Computed values

r2SCAN predicts that La2NiSn (R3m) has a volume of 25.4 Å³ per atom. HSE06 gives Ag3CaGa2 (Cmmm) (-2% biaxial strain in the (001) plane) a volume of 19.4 Å³ per atom. HSEsol gives MoNbSi5Ti (P4/mmm) a volume of 14.1 Å³ per atom. LDA predicts that defect chalcopyrite zinc indium selenide has a volume of 25.5 Å³ per atom. In experiments on it, the volume is 26.60 Å³/atom (diffraction). PBEsol predicts that MoRh2 (Cmcm) has a volume of 14.0 Å³ per atom. HSE06 gives Cu5Sn (P2/m) a volume of 13.6 Å³ per atom. PBEsol predicts that Cd5MgS2Te4 (P3m1) has a volume of 30.6 Å³ per atom. HSE06 predicts that Li2MgSiTe4 (I-42m) has a volume of 30.2 Å³ per atom. PBEsol gives Mg2O8P2Sr (R-3) a volume of 11.2 Å³ per atom. LDA gives AgAlSe2 (P-4m2) (+2.4% biaxial strain in the (001) plane) a volume of 24.2 Å³ per atom. Experimentally, unstrained AgAlSe2 (I-42d) has a volume of 23.83 Å³/atom (diffraction). r²SCAN+rVV10 gives FeTa5 (P4/mmm) (-2.4% biaxial strain in the (100) plane) a volume of 16.4 Å³ per atom. BEEF-vdW predicts that ordered AgBr0.5Cl0.5 (Cmmm) has a volume of 32.5 Å³ per atom. PBEsol gives F6NiPt (R-3) (+1.5% biaxial strain in the (10-10) plane) a volume of 12.1 Å³ per atom. Experimentally, unstrained F6NiPt (R-3) has a volume of 12.00 Å³/atom (diffraction). HSE06 gives CrMoTa4Ti4 (P-1) a volume of 16.7 Å³ per atom. r²SCAN+rVV10 predicts that CuNiRuTa (Pmmm) has a volume of 13.1 Å³ per atom. HSE06 predicts that KNaS (Pnma) has a volume of 35.0 Å³ per atom.